First-principles data

## ordered Cd<sub>0.2</sub>Zn<sub>0.8</sub>Se<sub>0.6</sub>Te<sub>0.4</sub> (Cm), +1.6% biaxial strain parallel to (001)
HSE results
remark: doubtful
hole mass (harmonic mean over directions): 0.297 m_e

## A15 Nb<sub>3</sub>Al (Pm-3n), pressure: 4.5 GPa
r²SCAN results
lattice constant a: 5.140 Å
density: 7.478 g/cm³
mean distance to the nearest neighbour: 2.646 Å
shortest distance from Nb to its first shell of neighbours: 2.570 Å
longest distance from Nb to its first shell of neighbours: 3.147 Å
change in volume: -2.564 %
experiment: Nb3Al (A15, Pm-3n) at ambient pressure: density 7.3 g/cm³; Nb3Al (Cr3Si type, Pm-3n) at ambient pressure: a = 5.187 Å (as cast)

## Ta2HfSiC4 (P3m1)
r²SCAN results
volume: 13.5 Å³ per atom

## C<sub>6</sub>N<sub>4</sub> (P-43m)
HSE06+D3 results
calculated band gap: 5.26 eV

## Ti<sub>2</sub>NiSi<sub>2</sub> (P4/mbm)
DFT-LDA results
density of states within about 0.2 eV of the Fermi level: 0.583 states/eV per atom

## Ti2Se3 (P21/m)
PBEsol+DMFT results
largest lasting moment of a d shell in the paramagnet: 0.243 μB
largest instantaneous moment of a d shell: 1.586 μB
mass enhancement of the quasiparticles: 1.286

## SiNH6F (R3m), at 0.5 GPa
HSE06+D3 results
onset of strong absorption (10 per μm): 8.074 eV
reflectance at 589 nm: 3.986 %
refractive index at 589 nm: 1.499
extinction coefficient at 589 nm: 0.000
refractive index at 193 nm: 1.676
extinction coefficient at 193 nm: 0.000

## AgBi3As2Te2 (P-4m2)
revTPSS results
remark: doubtful: it includes the strain energy of another functional's geometry
formation energy: 0.17 eV per atom

## ScGe<sub>2</sub>SbTe<sub>5</sub> (P3m1)
rev-vdW-DF2 results
volume: 29.2 Å³ per atom

## Ni<sub>5</sub>AuIn<sub>2</sub> (I4/mmm), in the unit cell of CoNi<sub>5</sub>In<sub>2</sub>
HSE results
remark: doubtful: it relaxed to a cell whose proportions differ from the given one's by over 8%
bulk modulus: 163 GPa

## MnFe<sub>5</sub>Co<sub>2</sub> (I4/mmm)
GGA-PBEsol results
formation energy: 0.03 eV per atom

## delta-SnAu (P63/mmc)
DFT-LDA results
elastic constant C13: 74.19 GPa
elastic constant C33: 185.0 GPa
elastic constant C44: 33.20 GPa
Poisson's ratio (Hill average): 0.388
longitudinal speed of sound in a polycrystal: 3.360 km/s
transverse speed of sound in a polycrystal: 1.436 km/s
experiment: Poisson's ratio 0.3 (hexagonal, resonance)

## Al<sub>6</sub>C<sub>3</sub>N<sub>2</sub> (R-3m), +1% uniaxial deformation along [1-100], cell otherwise fixed
TPSS results
calculated band gap: 0.00 eV

## Mg<sub>7</sub>Tl (P-6m2)
r²SCAN results
bulk modulus: 41 GPa

## Sr<sub>2</sub>In<sub>6</sub>Ga (P-3m1)
r²SCAN results
formation energy: -0.40 eV per atom

## B20 CrGe (P213), spins parallel
optB86b-vdW results
calculated band gap: 0.00 eV

## MnIrP (P-62m)
HSE results
density of states within about 0.2 eV of the Fermi level: 0.321 states/eV per atom
spin polarisation near the Fermi level: -7.66 %
largest spin moment on one atom: 4.234 μB

## La<sub>2</sub>STeH<sub>2</sub> (P-3m1), uniaxially strained by +2% along [1-100]
PET-MAD-S 1.6+D3(BJ) (machine-learned potential) results
energy relative to the unstrained cell: 2.772 meV/atom
uniaxial stress, positive in tension: 2.165 GPa

## thiourea (CH<sub>4</sub>N<sub>2</sub>S) (Pnma), pressure: 4.5 GPa
HSE06+D3 results
volume: 8.7 Å³ per atom
experiment: CH4N2S (Pnma) at ambient pressure: volume 11.27 Å³/atom (diffraction)

## orthorhombic Co4Ir2MoTi (Amm2, orthorhombic)
PBEsol+DMFT results
largest lasting moment of a d shell in the paramagnet: 0.305 μB
largest instantaneous moment of a d shell: 1.762 μB
mass enhancement of the quasiparticles: 1.471

## BeCu<sub>3</sub>Te<sub>4</sub> (P-43m)
HSE03+SOC results
Poisson's ratio (Hill average): 0.392
longitudinal speed of sound in a polycrystal: 3.489 km/s
transverse speed of sound in a polycrystal: 1.472 km/s
elastic Debye temperature: 170.5 K

## Co2NiAl (P4/mmm)
GGA-PBEsol results
remark: without LO-TO splitting
highest zone-center phonon: 357 cm⁻¹

## LiZn2ScO4 (Ama2)
rigid-ion Morse (force field) results
remark: doubtful: it relaxed to a cell whose proportions differ from the given one's by over 8%
bulk modulus: 109 GPa

## Pd<sub>7</sub>Ge (Fm-3m)
optPBE-vdW results
volume: 15.4 Å³ per atom